Fe₂GaCrO₆ [#33] by r²SCAN+U => average volume per atom 10.4 Å^3/atom
RaAc₂O₄ [#227] by HSE06 => average volume per atom 22.8 Å^3/atom
Mg2Si [Fm-3m] by r²SCAN+rVV10 => average volume per atom 21.1 Å^3/atom; vs measured: volume = 21.22 Å³/atom (diffraction)
YAl₃N₄ [#31] by r²SCAN => average volume per atom 11.6 Å^3/atom
Zn3GaN3 [P21/c] by r²SCAN => average volume per atom 11.6 Å^3/atom
AuTaWTe₅ [#1] by r²SCAN+rVV10 => average volume per atom 29.7 Å^3/atom
SrFe₄V₂O₁₂ [#160] by r²SCANh => average volume per atom 12.5 Å^3/atom
Zn₄BeO₅ [#36] by r²SCAN => average volume per atom 10.6 Å^3/atom
SnSb2O7 [C2/c] by r²SCAN+rVV10 => average volume per atom 11.6 Å^3/atom
ZnSn₂SiO₅ [#1] by r²SCAN+rVV10 => average volume per atom 15.0 Å^3/atom
CoMnGaCrN₄ [#38] by r²SCAN => average volume per atom 9.9 Å^3/atom
TaV₂C₂ [#11] by r²SCAN => average volume per atom 11.2 Å^3/atom
CuPtMo₂S₆ [#166] by r²SCAN+rVV10 => average volume per atom 17.3 Å^3/atom
Ti2GeO5 [Pnma] by r²SCAN+U => average volume per atom 11.5 Å^3/atom
glaserite-type K₃Na(SeO₄)₂ [#164] by r²SCAN => average volume per atom 15.8 Å^3/atom; vs measured: volume = 16.29 Å³/atom (diffraction)
NiSe₄ [#1] by r²SCAN+rVV10 => average volume per atom 22.0 Å^3/atom
Al3CrO6 [R32] by r²SCAN+U => average volume per atom 8.8 Å^3/atom
Li₃Nb₄O₁₂ [#1] by r²SCAN => average volume per atom 11.3 Å^3/atom
CuAsF₅ [#15] by r²SCAN+rVV10 => average volume per atom 13.0 Å^3/atom
MnBe₂ [#194] by r²SCAN => average volume per atom 9.3 Å^3/atom
ZnAl₂SnO₅ [#8] by r²SCAN+rVV10 => average volume per atom 11.2 Å^3/atom
W5O12 [P213] by HSE06 => average volume per atom 19.0 Å^3/atom
CuFeO2 [Amm2] by r²SCAN+U => average volume per atom 10.3 Å^3/atom; vs measured: CuFeO2 (R-3m): volume = 11.41 Å³/atom (diffraction)
AgInS₂ [#62] by r²SCAN => average volume per atom 21.1 Å^3/atom; vs measured: AgInS2 (R-3m): volume = 19.76 Å³/atom (diffraction)
Zn₃Fe₁₄O₂₄ [#44] by r²SCAN+U => average volume per atom 11.0 Å^3/atom
CdGa₆GeAs₈ [#44] by r²SCAN+rVV10 => average volume per atom 23.2 Å^3/atom
BaGeIrO₆ [#149] by r²SCAN => average volume per atom 14.6 Å^3/atom
Sr2Fe2AsO3 [P4/nmm] by r²SCAN => average volume per atom 15.5 Å^3/atom
Pt₂BeSi [#31] by r²SCAN => average volume per atom 13.6 Å^3/atom
Pt₂TiGe [#44] by r²SCAN => average volume per atom 17.0 Å^3/atom
LuNbO3 [Pbcm] by r²SCAN => average volume per atom 12.2 Å^3/atom
MgZrAs2Se6 [P-3m1] by r²SCAN+rVV10 => average volume per atom 23.7 Å^3/atom